crystal & space group & case & theory & volume [Å³ per atom] & lab value \\
\hline
zinc blende CdTe & - & - & PBEsol & 34 & volume 34.01 Å³/atom (diffraction) \\
TiAgCoCu & Pmmm, no. 47 & - & PBEsol & 13 & - \\
GaAl$_2$P$_3$ & P3m1, no. 156 & - & HSE06 & 20 & - \\
Na2MoF6 & P-31m & +1.5% biaxial strain in the (10-10) plane & PET-OMat-S (machine-learned potential) & 15 & - \\